DFT results

Calculations on the (110) surface of Heusler TiCo2Sn (Fm-3m) (8.5 Å film) with r2SCAN (remark: doubtful) yield a total magnetic moment per atom of 0.30 μ_B/atom.
In the lab, PbS (Fm-3m) shows an ionisation energy of 5 eV (photoemission threshold). Calculations on a (110)-oriented surface of galena (lead monosulfide) (10.6 Å thick layer) with rSCAN yield an ionisation energy of 4.55 eV.
With PBEsol, we obtain for B substituting for C (next to 4 Hf and 2 Ta) in HfTa2C3 (I4/mmm) (1 in 15) a substitutional energy of 0.73 eV.
Calculations on a neutral missing Se atom (V_Se) (site 3 of 4) in hexagonal Mo3 Se8 W1 (P-6m2) (36 atoms per supercell) with r²SCAN+D3(BJ) yield an average displacement of first-nearest-neighbor atoms away from the defect site of -0.016 Å and a maximum host-atom displacement of 0.062 Å.
With PET-OMAD-S (machine-learned potential), we obtain for monoclinic As1 Ba3 P3 Pd6 Sb2 (Cm) a V/N of 21.8 Å3/atom.
Calculations on cubic Al12 Ta1 (Im-3) with PBE yield a Hill shear modulus of 22.96 GPa, a modulus of elasticity (Hill average) of 63.03 GPa, an elastic stiffness coefficient c11 of 134.4 GPa, an elastic stiffness coefficient c12 of 56.54 GPa, an elastic stiffness coefficient c44 of 15.89 GPa and a Poisson's ratio (Voigt–Reuss–Hill average) of 0.373.
Calculations on trigonal Ga4 N1 P3 (P3m1) with PBE (remark: doubtful: the cell and its end members may not have kept one structure) yield an excess enthalpy over a mechanical mixture of P63mc GaN and P63mc GaP of 174.5 meV/atom.
Calculations on hexagonal B6 Mo2 Ta1 (P6/mmm) with PBEsol yield a lattice constant a of 3.057 Å and a lattice parameter c of 9.752 Å.
Calculations on the (100) surface of TaWGe2Si2 (C2/m) (4.1 Å film) with PBE yield a DOS within ~0.2 eV of E_F of 0.877 states/eV per atom.
With MACE-MPA-0 (machine-learned potential), we obtain for In on the Nb site (In_Nb) (site 2 of 2) in orthorhombic Mo1 Nb2 S8 W1 (Pmm2) (1 out of 4) (remark: doubtful: it includes the strain energy of another functional's geometry) a substitutional energy of 4.04 eV.
Calculations on triclinic Ag1 Co4 Cu1 Na2 O8 (P-1) with PBEsol (remark: doubtful: it relaxed to a cell whose proportions differ from the given one's by over 8%) yield a hole conductivity effective mass (directional harmonic mean) of 2.982 m_e and an excess enthalpy over a mechanical mixture of C2/m NaAgCo2O4 and C2/m NaCuCo2O4 of 9.322 meV/atom.
Measurements on In0.5Ga0.5N (alloy, wurtzite, P63mc) find a band gap of 1.75 eV (film, 295 K, optical absorption). With HSE06, we obtain for rhombohedral Ga1 In1 N2 (R-3m) a theoretical direct band gap of 1.839 eV.
With PBEsol, we obtain for N on the O site (N_O) (next to 2 Sn and 1 Zn) in monoclinic zinc tin trioxide (ZnSnO3) (C2/m) (16.7% N-doped) a total spin moment per cell of 1 Bohr magnetons and a largest on-site spin moment of 0.522 Bohr magnetons.
In experiments on Ce (Fm-3m), a = 4.82 Å (dense fcc (low-temperature), below 100 K). In experiments on Ce (cubic), the density is 6770 kg/m³ (293 K). With PBEsol, we obtain for cubic elemental cerium (Ce) (Fm-3m) a lattice constant a of 4.567 Å, a calculated density of 9.771 g cm⁻³, a mean NN distance of 3.229 Å and an average distance between Ce and its 12 nearest neighbours of 3.229 Å.
Calculations on a film with its surfaces parallel to the (001) planes of zinc tungsten oxide (ZnWO4) (thickness ~7 Å, Se replacing the outermost O atoms) with HSE06 yield an ionisation energy of 5.17 eV.
With PET-OMat-S+D3(BJ) (machine-learned potential), we obtain for tetragonal Hf3 S4 Si4 Zr1 (I4mm) a transverse sound velocity v_t of the polycrystalline aggregate of 3.732 km/s and a Debye characteristic temperature from elastic data of 484.4 K.
Calculations on the (10-10) surface of L11 CoPt (R-3m) (6.2 Å film) with EAM (force field) yield a surface energy σ of 2.59 J m-2.
With HSE06, we obtain for a freestanding sheet of molybdenum(IV) telluride (MoTe2) a theoretical band gap E_g of 1.53 eV.
With r2SCAN, we obtain for the (100) T′-phase lanthanum copper oxide surface (4.0 Å thick layer) (remark: doubtful: it includes the strain energy of another functional's geometry) a surface energy σ of 1.09 J m-2.
Calculations on the (010) orthorhombic O4 Ti1 W1 surface (Cmmm) (13.9 Å thick layer) with vdW-DF-C09 yield a work function of 4.74 eV.
With PBE, we obtain for orthorhombic tantalum disilicide (TaSi2) (Fddd) a DOS within ~0.4 eV of E_F of 0.299 states/eV per atom.
With PBEsol, we obtain for the (100) orthorhombic Ge2 Ni1 Pd1 surface (Pmn2_1) (3.5 Å thick layer) a mean NN distance of 2.441 Å, a slab thickness between the outermost nuclei of 2.690 Å and a shortest interatomic contact of 2.441 Å.
Calculations on neutral interstitial S (S_i) in monoclinic Al4 S1 Se3 (Cm) (32-atom supercell, elemental reference states) with LAK (remark: doubtful: it includes the strain energy of another functional's geometry) yield a formation energy of -0.85 eV.
Experimentally, VO2 (P21/c) has a volume of 9.79 Å³/atom (diffraction). Calculations on orthorhombic vanadium(IV) oxide (VO2) (Pnma) with PBE yield a V/N of 16.1 Å3/atom.
When bulk Sb2Se3 (orthorhombic, Pnma) is measured, the band gap is 1.2 eV (0 K, approximate). With PBE0@PBE, we obtain for a freestanding sheet of orthorhombic diantimony triselenide (Sb2Se3) (Pnma) (2 ML) a theoretical band gap E_g of 1.81 eV.
With HSE06, we obtain for a neutral Zn-on-Hg antisite defect (Zn_Hg) in rhombohedral Hg1 S2 Zn1 (R3m) (28 atoms per supercell) a theoretical width of the largest electronic gap close to E_F of 1.442 eV and a theoretical HOMO-LUMO gap of 1.442 eV.
Calculations on cubic Cd3 Mg1 O4 (Pm-3m) with MACE-MPA-0 (machine-learned potential) yield a highest Γ-point phonon frequency of the simulation cell of 410.7 cm^-1.
With PBE, we obtain for a neutral missing N atom (V_N) in sinoite (disilicon dinitride oxide) (40 atoms per supercell) an average displacement of first-nearest-neighbor atoms away from the defect site of -0.090 Å and a maximum host-atom displacement of 0.289 Å.
In the lab, GaAlO3 (alloy, R-3c) shows a band gap of 6.45 eV (film, XPS energy-loss onset). Calculations on N substituting for O (site 2 of 2) in GaAlO3 (R32) (16.7% N) with PBE+D3 yield a theoretical width of the largest electronic gap close to E_F of 2.344 eV and a theoretical HOMO-LUMO gap of 0.370 eV.
With optB88-vdW, we obtain for monoclinic S4 Sn1 Zr1 (P2/m) (remark: doubtful: it includes the strain energy of another functional's geometry) a formation energy of -1.16 eV atom⁻¹.
With PBE, we obtain for Cs2IrCl6 (Fm-3m) (remark: doubtful: it includes the strain energy of another functional's geometry) a formation energy of -1.39 eV atom⁻¹.
With PBEsol, we obtain for Si substituting for Al (4-fold site) in Al2CS (P3m1) (1 in 18) a substitutional energy of 2.20 eV.